GGA-PBEsol gives the magnesium gallium tin nitride MgGa2SnN4 (Pmm2, orthorhombic) a calculated band gap of 0.4 eV.

SCAN gives a neutral Al-on-Ti antisite (next to 2 Al and 10 Ti) in Ti7Al (Fm-3m) (32-atom cell, Ti-rich) (remark: doubtful: it includes the strain energy of another functional's geometry) a defect formation energy of -0.2 eV.

PET-OMat-S (machine-learned potential) predicts that an Al dopant on a Pt site (site 4 of 4) in Fe-Pt compound Fe3Pt5 (P2/m, monoclinic) (sublattice concentration 1/20) has a substitution energy of -1.1 eV.

HSE06 gives a (110) thin film of Ti-Pt compound TiPt (~8 Å thick, outermost Pt replaced by Ni) a calculated band gap of 0.0 eV.

GGA-PBEsol predicts that a Co dopant on a Ge site in Ni2GeO4 (Fd-3m, cubic) (sublattice concentration 1/8) has a net spin moment of the cell of 33 μB and a largest spin moment on one atom of 2.050 μB.

HSE06 predicts that Cu2NiGeS4 (Fmm2, orthorhombic) (remark: doubtful) has a net moment of 0.2 μB per atom.

HSE06 predicts that the (11-20) surface of HfTi3Bi2P2 (P3m1) (9.2 Å film) has a work function of 4.2 eV.

HSE06 gives a neutral In-on-Ga antisite defect in In3GaP2Sb2 (R3m, rhombohedral) (relative to the pure elements, supercell of 32 atoms) (remark: doubtful: it includes the strain energy of another functional's geometry) a defect formation energy of 0.3 eV.

HSE06 gives In3P2Sb (Cmc21, orthorhombic) a volume of 29 Å³ per atom.

r²SCAN predicts that a B dopant on a Sn site in alpha-PbO2-type SnO2 (sublattice concentration 1/8) has a substitution energy of 2.7 eV.

DD-PBE0 predicts that an As dopant on a S site (site 1 of 5) in Cd5ZnS5Se (Cm, monoclinic) (dopant: As, 10%) (remark: doubtful) has a net spin moment of the cell of 0.500 μB and a largest spin moment on one atom of 0.141 μB.

GGA-PBEsol predicts that a neutral missing Au atom in Ta4AuC2P (P-6m2, hexagonal) (relative to the pure elements, supercell of 32 atoms) has a defect formation energy of 2.5 eV.

rMS-RPBEl predicts that SnGeSi4C4 (Cm, monoclinic) (remark: doubtful: it includes the strain energy of another functional's geometry) has an energy of mixing from SnGeSi8 and SnGeC8 in the Cm structure of -311.9 meV/atom.

GGA-PBEsol predicts that the (110) surface of RuCuAl3 (I4mm) (4.4 Å film) has a work function of 4.6 eV.

HSE06 gives a (010) slab of zirconium titanium ruthenium nitride Zr2TiRuN4 (P21/m, monoclinic) (slab thickness = 4.8 Å) a calculated band gap of 0.0 eV.

HSE12s predicts that the (100) surface of PbTi2O5 (Pmmn) (7.4 Å film) has an ionization potential of 6.8 eV.

r²SCAN predicts that a neutral missing Zn atom (site 1 of 3) in Sr-Pd-Zn compound Sr4PdZn3 (Pmm2, orthorhombic) (relative to the pure elements, supercell of 32 atoms) has a defect formation energy of 0.8 eV.

When Cu2V2O7 (Fdd2) is measured, the ordered moment is 0.93 μB (for Cu, neutron diffraction). HSE06 predicts that the copper vanadium oxide Cu2V2O7 (Fdd2, orthorhombic) (remark: not the ground state) has a largest spin moment on one atom of 0.771 μB.

GGA-PBEsol gives the mercury zinc oxide HgZn2O3 (Fdd2, orthorhombic) a shear modulus (Hill average) of 23.54 GPa, a Young's modulus (Hill average) of 66.39 GPa and a Poisson's ratio (Hill average) of 0.410.

OFR2 gives a (0001) thin film of cobalt selenide Co2Se3 (~10 Å thick) (remark: doubtful: the cells may differ in a second way, such as a distortion that only some of them made, so their differences needn't come from the stated change) a work function of 4.7 eV.

PET-OMat-S (machine-learned potential) predicts that a N dopant on a B site (site 3 of 3) in gadolinium boride GdB4 (P4/mbm, tetragonal) (sublattice concentration 1/32) has a substitution energy of 2.1 eV.

GGA-PBEsol predicts that a F dopant on a N site (next to 3 Mo and 3 V) in titanium vanadium molybdenum nitride TiVMo2N4 (P-6m2, hexagonal) (sublattice concentration 1/16) has a substitution energy of 0.7 eV.

HSE06 gives a neutral missing Ge atom (site 2 of 6) in Ge11Si (P1, triclinic) (36-atom host supercell) a calculated gap between filled and empty levels of 0.000 eV.

HSE06 predicts that a neutral missing Sr atom in Sr-Pt-Ag compound Sr4PtAg (P4/mmm, tetragonal) (relative to the pure elements, supercell of 24 atoms) (remark: doubtful: it includes the strain energy of another functional's geometry) has a defect formation energy of 0.6 eV.

vdW-DF-C09 predicts that the (101) surface of MgLa2Cu2 (P4/mbm) (7.0 Å film) has a work function of 2.3 eV.

r²SCAN predicts that the (001) surface of IrIn2O6 (P42/mnm) (14.7 Å film) has a work function of 4.7 eV.

LDA predicts that a neutral missing Pt atom in Hf-V-Pt compound Hf2V3Pt (R-3m, rhombohedral) (relative to the pure elements, supercell of 24 atoms) (remark: doubtful: it includes the strain energy of another functional's geometry) has a defect formation energy of 5.8 eV.

r²SCAN+rVV10 predicts that a neutral missing Cs atom (site 2 of 2) in cesium cadmium nickel fluoride Cs4CdNi3F12 (R-3m, rhombohedral) (40-atom host supercell) has a net spin moment of the cell of 13 μB and a largest spin moment on one atom of 1.977 μB.

rev-vdW-DF2 gives Sn2Ge2SeS5 (P21, monoclinic) an energy of formation of -0.5 eV per atom.

r²SCAN gives SnGe (Cm) a lattice constant a of 16.10 Å, a lattice constant b of 4.327 Å and a lattice constant c of 7.492 Å.

r²SCAN predicts that the indium gallium aluminum antimonide InGaAl6Sb8 (Cm, monoclinic) has a hole mass (harmonic mean over directions) of 0.198 m_e and an energy of mixing from InAl3Sb4 and GaAl3Sb4 in the P3m1 structure of -0.245 meV/atom.

GGA-PBEsol predicts that a P dopant on an O site (4-fold site) in copper tungsten oxide Cu2WO5 (C2/m, monoclinic) (sublattice concentration 1/20) has a density of states within about 0.4 eV of the Fermi level of 0.242 states/eV per atom, a spin polarisation near the Fermi level of -13.37 %, a net spin moment of the cell of 2.976 μB and a largest spin moment on one atom of 0.525 μB.